Computed values

When hexagonal diamond Si (P63/mmc) (-0.5% uniaxial strain along [1-100]) is calculated with PBE0, the theoretical E_g is 1.67 eV. In the lab, unstrained Si (4-layer polytype, P63/mmc) shows a band gap of 1.2 eV (optical transmission).
We ran GGA-PBEsol on BeNi (Pm-3m) and found that its lattice parameter a is 2.584 Å, its mass density is 6.518 g/cm³ and its mean distance to the closest neighbouring atom is 2.238 Å. In the lab, it shows a = 2.608 Å (CsCl type (B2)) and a density of 6.252 g/cm³ (X-ray density).
We ran PET-OMat-S (machine-learned potential) on Hf1 N3 Nb1 Ta1 (P2₁/m) and found that its bulk modulus K is 275 GPa.
When GeSnO4 (Cmmm) (+1.5% uniaxial strain along [010]) is calculated with LDA, the atomic volume is 10.5 Å3/atom.
When KFeBiTaO6 (P4mm) is calculated with GGA-PBE, the atomic volume is 16.4 Å3/atom.
We ran GGA-PBEsol on beta-cristobalite-type GeO2 (I-42d) and found that its formation energy from the elements is -1.63 eV per atom. In experiments on GeO2 (phase not stated), the formation enthalpy is -580 kJ/mol (298 K).
We ran LDA on ordered WSi₁.₅Ge₀.₅ (Amm2) ((001) in-plane biaxial strain of +2.4%) and found that its theoretical E_g is 0.00 eV.
We ran GGA-PBEsol on N3 Ti1 V1 Zr1 (P3m1) ((11-20) in-plane biaxial strain of -3%) and found that its out-of-plane strain ε_⊥ for the (11-20) orientation is 2.538 %.